Computed values

With r2SCAN+rVV10, we obtain for ordered Hg$_{0.2}$Cd$_{0.8}$Te (space group No. 82) an average volume per atom of 34.6 Å^3/atom.

Calculations on a (110)-oriented surface of BaMg$_2$Ga$_2$N$_4$ (space group No. 83) with r²SCAN yield a surface energy of 1.03 J/m^2.

With r2SCAN+U, we obtain for the (0001) surface of MnSn(BO3)2 (space group R-3) a surface energy of 1.06 J/m^2.

With r2SCAN+rVV10, we obtain for CuPtSbS$_2$ (space group No. 62) a formation energy per atom of -0.37 eV/atom.

Calculations on TlBaVO$_4$ (space group No. 62) with r2SCAN+rVV10 yield a B$_0$ of 58 GPa.

Calculations on SrMg$_9$Ag$_3$ (space group No. 12) with r²SCAN yield a formation energy per atom of -0.14 eV/atom.

Calculations on the (0001) surface of Sn2Sb2Te5 (space group P-3m1) with the study of adsorption in HSE06 (starting from r2SCAN+rVV10's structures) yield an E$_{ad}$ of O using HSE06 of 1.96 eV, an E$_{ad}$ of S using HSE06 of 0.90 eV and an E$_{ads}$(O) − E$_{ads}$(S) (HSE06) of 1.07 eV.

Calculations on Li$_2$HfF$_6$ (space group No. 162) with r²SCAN yield a formation energy per atom of -3.71 eV/atom.

With r2SCAN+rVV10, we obtain for CoSb$_{16}$Si$_{15}$Te$_{48}$ (space group No. 146) a B$_0$ of 25 GPa.

Calculations on VCo (space group No. 221) with r²SCAN yield a B$_0$ of 211 GPa.

Calculations on AgGaGeSe$_4$ (space group No. 82) with DD-RSH-CAM with spin-orbit coupling yield a calculated DD-RSH-CAM minimum direct gap minus fundamental gap of 0.00 eV.

Calculations on interstitial magnesium in Lu$_2$O$_2$(O$_2$) (space group No. 12) with r2SCAN, against HSE06's band edges yield a donor depth below E$_c$ of 4.28 eV, an acceptor transition level relative to the valence band maximum of 1.91 eV and a deepest defect level measured from the nearest band edge of 2.43 eV.

With the study of a defect (r2SCAN, against HSE06's band edges), we obtain for interstitial Fe in Ba2Bi2O5 (space group P21/c) a ΔE$_f$ of the defect at midgap under optimal growth conditions for its formation of 1.86 eV and a formation energy of the interstitial with the Fermi level at midgap, referenced to the pure element of 0.74 eV.

With r²SCAN, we obtain for Y$_5$UN$_6$ (space group No. 12) a B$_0$ of 175 GPa.

With HSE, we obtain for alpha-SnS (space group No. 62) a calculated E$_{gap}$ of 1.18 eV. In experiments on it, the band gap is 1.06 eV (single crystal, 300 K, indirect, XPS and IPES).

With the study of a defect (r2SCAN+rVV10, against HSE06's band edges), we obtain for substitutional bismuth on the selenium site in RbErZnSe$_3$ (space group No. 63) a ΔE$_f$ of the defect at midgap under optimal growth conditions for its formation of 1.59 eV.

Calculations on a (111)-oriented surface of CoIr (space group No. 141) with r²SCAN yield a surface energy of 2.47 J/m^2.

With G0W0@r2SCAN, we obtain for ZnAl$_2$O$_4$ spinel a calculated G₀W₀ gap of 7.26 eV.

With r2SCAN+rVV10, we obtain for a (001)-oriented surface of stannite Cu$_2$CdSiTe$_4$ a semi-local DFT electron affinity (EA) of 3.85 eV and a semilocal ionization energy of 4.60 eV.

Calculations on K$_4$CrO$_4$ (space group No. 2) with r²SCAN yield a mass density of 2.74 g cm⁻³, an E$_{compound}$ − E$_{competing}$ phases of -52 meV per atom and a cohesion energy of 3.89 eV/atom.

Calculations on ThIr$_3$ (space group No. 166) with r²SCAN yield a mass density of 18.36 g cm⁻³, an E$_{compound}$ − E$_{competing}$ phases of -10 meV per atom, a cohesion energy of 7.55 eV/atom and an electronic density of states at the Fermi level N(E$_F$) of 0.59 per eV per atom.

Calculations on interstitial oxygen in InZr$_4$N$_3$ (space group No. 194) with r²SCAN yield a binding energy (BE) of one additional O atom of 3.13 eV, a ΔV$_{rel}$(O_i) of 9.8 Å3 and a change in total cell magnetisation on addition of one oxygen atom of 0.00 μ_B.

With r2SCAN+rVV10, we obtain for ZnHfN$_2$ (space group No. 156) an average volume per atom of 11.9 Å^3/atom.

Calculations on Ni4Cu5 (space group I4/mmm) with r²SCAN yield an average volume per atom of 11.0 Å^3/atom.

Calculations on AgTa2F12 (space group P-1) with HSE yield a calculated smallest direct gap of 3.24 eV and a calculated SOC-corrected band gap of 3.22 eV.

With r²SCAN, we obtain for a (121)-oriented surface of NbGe (space group No. 71) a surface energy of 1.67 J/m^2.

With r2SCAN+rVV10, we obtain for Gd$_5$N (space group No. 166) a maximum on-site magnetic moment of 7.72 μ_B, a magnetization of 0.62 T, a magnitude of the spin polarization at the Fermi level of 37 % and an energy gain of the FM state over the most stable alternative spin configuration of -37 meV per magnetic atom.

Calculations on La$_2$Pt$_6$Si (space group No. 164) with r²SCAN yield a net magnetic moment μ of 0.00 Bohr magnetons per atom.

With r2SCANh, we obtain for Cd3ZnS4 (space group P-43m) a net magnetic moment μ of 0.00 Bohr magnetons per atom.

With r²SCAN, we obtain for a (331)-oriented surface of Ga$_8$As$_7$N (space group No. 216) a surface energy of 0.78 J/m^2.

With HSE, we obtain for TaVO$_4$ (space group No. 109) an average volume per atom of 11.0 Å^3/atom.

With r²SCAN, we obtain for half-Heusler HfNiSn (temperature: 300) a c-axis lattice thermal conductivity at 300 K from the Boltzmann transport equation with r2SCAN of 19.05 W/m-K. In the lab, HfNiSn (F-43m) shows a thermal conductivity of 6.7 W/(m K) (300 K).